Formula & Symmetry & Case & experimental value & Theory & Result \\
\hline
Ge7Si & Cmm2 & +1% biaxial strain in the (001) plane & - & PET-OMat-S (machine-learned potential) & atomic volume 23.8 A^3/atom \\
Sc4Al3N7 & R-3m, No. 166 & under biaxial strain of +2% in the (0001) plane & - & r2SCAN meta-GGA & CBM effective mass 0.39 m0 \\
nickel monoaluminide (NiAl) & P-6m2, No. 187 & - & NiAl (Pm-3m): volume = 11.96 Å³/atom (diffraction) & DFT (PBE) & atomic volume 12.6 A^3/atom \\
gamma-tellurium(IV) oxide & - & - & TeO2 (P41212): band gap = 3.58 eV (powder, 295 K, diffuse reflectance) & PBE0@PBE & computed VBM–CBM gap 4.76 eV \\
Mo4SSe6Te & Pm, No. 6 & uniaxial strain ∥ [010]: +4.5%, transverse dimensions constant & - & PBE+D3(BJ) & ΔE vs. the undeformed cell 19.89 meV atom⁻¹; uniaxial stress (+ tensile, − compressive) 6.825 GPa \\
Ta4BC & I422, No. 97 & +4.5% shear deformation between [001] and [100] & - & LAK & computed VBM–CBM gap 0.00 eV \\
zinc orthosilicate (Zn2SiO4) & I-42d, No. 122 & - & a = 7.007, c = 6.464 Å (diffraction structure refinement); Zn2SiO4 (willemite, R-3): density = 4 g/cm³ (specific gravity) & DFT (PBE) & cell length a 7.123 angstrom; unit cell dimension c 6.518 angstrom; ρ_calc 4.476 g cm⁻³; average nearest-neighbor distance 1.751 angstrom; shortest Zn–X distance (X in the first shell) 1.990 angstrom; distance from zinc to the furthest atom in its first coordination sphere 1.994 angstrom \\
MoNbTe4 & P-6m2, No. 187 & - & - & rVV10 & ρ_calc 7.064 g cm⁻³; average nearest-neighbor distance 2.807 angstrom; cell length a 3.674 angstrom; unit cell dimension c 14.06 angstrom; average distance from the Nb site to its 6 nearest neighbors 2.831 angstrom \\